With GGA-PBE, we obtain for hexagonal MnPtGa in P63/mmc (AFM, alternating (0001) planes) a net moment of 0.00 μB/atom. When MnPtGa (P63/mmc) is measured, the net moment is 1.1 μB/atom (saturated by a field of about 0.5 T along c, from 2 to 50 K, by magnetometry, on a single crystal).

With PET-MAD-S 1.6 (machine-learned potential), we obtain for Y2Sc5GaN8 in P4/mmm an energy of formation of -1.83 eV/atom.

With GGA-PBEsol, we obtain for VSnS4 in Cmmm (at 6 GPa) a net moment of 0.17 μB/atom.

Calculations on BaPbS2 in R-3m (-3% uniaxial strain along [11-20], other dimensions held) with GGA-PBEsol yield a mean electron mass of 0.26 m_e.